{"compound": "monoclinic C₅FeO₅", "space_group": "C2/c, no. 15", "method": "MN12-SX", "calculated E_gap [eV]": 4.79}
{"compound": "orthorhombic Pd₆Fe₂V", "space_group": "Fmmm, no. 69", "system": "-3% strain applied along the [001] axis", "method": "PBEsol+DMFT", "calculated E_gap [eV]": 0.00}
{"compound": "pyrochlore Sn₂Lu₂O₇", "system": "under 4 GPa pressure", "method": "HSE06", "calculated E_gap [eV]": 4.53}
{"compound": "rhombohedral Ge₇S₃SeTe₃", "space_group": "R3m, no. 160", "method": "r²SCAN", "remark": "doubtful: the gap is so narrow that the bands may be crossed or inverted", "calculated E_gap [eV]": 0.07}
{"compound": "trigonal CuCo", "space_group": "P-3m1, no. 164", "method": "LDA+SOC", "calculated E_gap [eV]": 0.00}
{"compound": "tetragonal MnBr₂", "space_group": "P4/nbm, no. 125", "method": "HSE06", "calculated E_gap [eV]": 3.51, "experiment": "MnBr2 (P-3m1): band gap = 4.4 eV (film, 1 layer, 1.7 K, scanning tunnelling spectroscopy)"}
{"compound": "orthorhombic Al₅GaCo₆", "space_group": "Cmmm, no. 65", "system": "(001)-plane biaxial strain: +1%", "method": "HSE06", "calculated E_gap [eV]": 0.00}
{"compound": "Cs3TaSeTe3", "space_group": "R3m", "method": "revM11", "calculated E_gap [eV]": 6.57}
{"compound": "C5H4N2O3S2", "space_group": "P-1", "method": "HSE06+D3(BJ)", "calculated E_gap [eV]": 3.23}
{"compound": "monoclinic GaScY₆N₈", "space_group": "P2/m, no. 10", "system": "(001)-plane biaxial strain: +1.5%", "method": "r²SCAN", "calculated E_gap [eV]": 0.74}
{"compound": "beta-Ni₂P₂O₇", "method": "r²SCAN", "remark": "doubtful", "calculated E_gap [eV]": 2.50}
{"compound": "In3AlGaPAs4", "space_group": "C2", "method": "HSE06", "calculated E_gap [eV]": 1.12}
{"compound": "monoclinic ReSnS₄", "space_group": "C2/m, no. 12", "system": "under 2 GPa pressure", "method": "HSE06", "calculated E_gap [eV]": 0.00}
{"compound": "triclinic C₆H₂B₂Cl₂S₄", "space_group": "P-1, no. 2", "method": "PBEsol+D3(BJ)", "calculated E_gap [eV]": 2.99}
{"compound": "ilmenite-type MgSiO₃", "system": "-1.5% strain applied along the [1-100] axis", "method": "GGA-PBEsol", "calculated E_gap [eV]": 6.12, "experiment": "unstrained MgSiO3 (enstatite, Pbca): band gap = 8.8 eV (300 K, normal-incidence specular reflectance)"}
{"compound": "tetragonal BiIn₆Ag", "space_group": "P4/mmm, no. 123", "method": "HSE06", "calculated E_gap [eV]": 0.00}
{"compound": "trigonal PtZr₂S₆", "space_group": "P-31m, no. 162", "system": "(0001)-plane biaxial strain: +1%", "method": "M06-2X", "calculated E_gap [eV]": 4.32}
{"compound": "C22H24S2", "space_group": "P-1", "method": "GW (G0W0 from r²SCAN)", "calculated E_gap [eV]": 4.61}
{"compound": "C8H4N2S2", "space_group": "P21/c", "system": "at 1.5 GPa", "method": "HSE06+D3", "calculated E_gap [eV]": 3.75}
{"compound": "tetragonal GeSb₂S₄", "space_group": "I-4m2, no. 119", "method": "rSCAN", "calculated E_gap [eV]": 0.00}
{"compound": "hexagonal perovskite NiBaO₃", "system": "(0001)-plane biaxial strain: -2%", "method": "HSE06", "calculated E_gap [eV]": 3.16}
{"compound": "tetragonal Ga₄C₂SSe", "space_group": "I-4, no. 82", "method": "MS2", "calculated E_gap [eV]": 1.67}
{"compound": "Ru3Ag2Co7", "space_group": "P3m1", "method": "SCAN+rVV10", "calculated E_gap [eV]": 0.00}
{"compound": "monoclinic Bi₂Sc₆SbTe₃", "space_group": "C2/m, no. 12", "method": "HSE12s+SOC", "calculated E_gap [eV]": 0.00}